Simulation summary

crystal & symmetry & system & functional & remark & result & measured \\
\hline
aluminium nitride & Fm-3m & -2% biaxial strain in the (110) plane & HSE06 hybrid DFT & - & computed Eg (direct) 7.620 eV & AlN (F-43m): smallest direct gap 5.93 eV (film, spectroscopic ellipsometry) \\
Mg2Y3Ag & P4/mmm & - & r2SCAN meta-GGA & - & mean atomic volume 26.3 Å3/atom & - \\
Hg4SSeTe2 & R3m & - & AM05 & doubtful: it includes the strain energy of another functional's geometry & formation energy -0.16 eV atom⁻¹ & - \\
FeSi-type RuSi & P213 & +1.5% biaxial strain in the (001) plane & r2SCAN meta-GGA & - & strain-induced change in total energy 5.265 meV/atom; ⟨σ∥⟩ (tension positive) 4.403 GPa & - \\
BaNiGe & P4/nmm & on the lattice of CaNiGe & TM & - & density of states within about 0.2 eV of the Fermi energy 0.843 states/eV per atom & - \\
TaPt2 & Immm & - & HSE06 hybrid DFT & doubtful: it includes the strain energy of another functional's geometry & total energy with respect to the I4/mmm structure 40.61 meV/atom & - \\
MgPtSi & F-43m & - & GW (G0W0 from PBE) & - & computed Eg 0.00 eV & MgPtSi (phase not stated): band gap 0 eV (a metal, no gap) \\
Mg2Zn3O5 & I-4m2 & - & DFT (PBEsol) & - & K0 136 GPa & - \\
CaIrRhO6 & P312 & on the lattice of BaIrRhO6 & DFT (PBEsol) & - & frequency of the lowest Γ-point optical mode (negative values denote imaginary frequencies) -29.75 cm⁻¹ & - \\
TaVAu6 & Cmmm & - & SevenNet-0 (machine-learned potential) & - & frequency of the lowest Γ-point optical mode (negative values denote imaginary frequencies) 19.02 cm⁻¹ & - \\
Sr4Bi2O & I4mm & - & DFT (PBEsol) & doubtful & static relative permittivity 22.5 & - \\
Pb4CdS5 & I4/m & - & PET-OMat-S (machine-learned potential) & - & frequency of the lowest Γ-point optical mode (negative values denote imaginary frequencies) -49.50 cm⁻¹ & - \\
CoRu3Sn8 & P422 & - & PBEsol+DMFT & - & largest long-lived d-shell local moment in the paramagnetic state 0.247 μB; maximum instantaneous local moment of a d shell 1.457 μB; effective mass enhancement 1.221 & - \\
TiSn2S6 & C2/m & - & r2SCAN+D3(BJ) & - & avg. distance from Sn to its 6 NNs 2.554 angstrom & - \\
MgY2Ag & P4mm & - & r2SCAN meta-GGA & - & mean atomic volume 25.7 Å3/atom & - \\
Mo2SeTe3 & Pm & -1.5% uniaxial strain along [100] & rVV10 & - & frequency of the lowest Γ-point optical mode (negative values denote imaginary frequencies) 94.17 cm⁻¹ & - \\
Na4OBr2 & I4/mmm & - & DD-RSH-CAM & - & computed Eg 5.25 eV & - \\
Mg2Zn3Se3Te2 & R3m & - & DFT (PBEsol) & - & frequency of the lowest Γ-point optical mode (negative values denote imaginary frequencies) 24.55 cm⁻¹ & - \\
W3MoCo2 & Fmm2 & - & r2SCAN meta-GGA & - & electrical resistivity at 300 K 73.4 μΩ-cm & - \\
fluorite-type cobalt disilicide & - & +2% biaxial strain in the (111) plane & r2SCAN meta-GGA & - & density of states within about 0.2 eV of the Fermi energy 0.336 states/eV per atom; mean carrier speed at the Fermi energy 7.566 10⁵ m/s; free-carrier plasma energy averaged over all directions 6.412 eV; ab-plane unscreened plasma frequency 6.367 eV; free-carrier plasma energy in the c direction 6.501 eV; (ρλ)_avg over directions 9.515 10⁻¹⁶ Ω m² & unstrained CoSi2 (Fm-3m): plasma energy 5.8 eV (optical) \\
Pb3CdSe2Te2 & R3m & - & DFT-LDA & - & formation energy -0.41 eV atom⁻¹ & - \\
K2Na2SeTe & P4mm & - & TASK & - & electron band mass 0.34 m_e & - \\
In2Ga2Se3Te & Cm & +2% biaxial strain in the (100) plane & DFT-LDA & - & mean atomic volume 27.9 Å3/atom & - \\
L10 NiPd & - & - & r2SCAN+rVV10 & - & density of states within about 0.2 eV of the Fermi energy 1.267 states/eV per atom; mean carrier speed at the Fermi energy 3.190 10⁵ m/s; spin polarization near EF -78.66 %; highest spin magnetic moment among all atomic sites 0.914 μB & - \\
SnFBr & C2/m & at 4 GPa & rVV10 & doubtful & a-axis lattice constant 5.761 angstrom; unit-cell parameter b 5.761 angstrom; mean distance to the closest neighbouring atom 2.705 angstrom; shortest Sn–X distance (X in the first shell) 2.499 angstrom; longest Sn–neighbour distance in the first coordination sphere 2.499 angstrom; relative change in volume ΔV/V0 -9.323 % & - \\
InGaTe2 & P3m1 & +2.4% biaxial strain in the (0001) plane, other dimensions held & rVV10 & - & strain-induced change in total energy 8.543 meV/atom; ⟨σ∥⟩ (tension positive) 1.575 GPa & - \\
Sn2ZrS3Se3 & P3m1 & at 2 GPa & BEEF-vdW & - & mean atomic volume 24.3 Å3/atom & - \\
nickel monoboride & Pnma & - & r2SCAN meta-GGA & - & mean atomic volume 7.9 Å3/atom & NiB (Cmcm): volume 8.02 Å³/atom (diffraction) \\
MgTi5 & P-6m2 & at 10 GPa & HSE03 & - & computed Eg 0.00 eV & - \\
Nb4Co3Ir & I4/mmm & - & r2SCAN meta-GGA & - & mean atomic volume 14.5 Å3/atom & - \\
Zn3S2Te & P3m1 & -1% biaxial strain in the (0001) plane & PBEsol0 & - & computed Eg (direct) 1.804 eV & - \\
Sr2InSi & C2 & - & SG4 & - & density of states within about 0.4 eV of the Fermi energy 0.457 states/eV per atom & - \\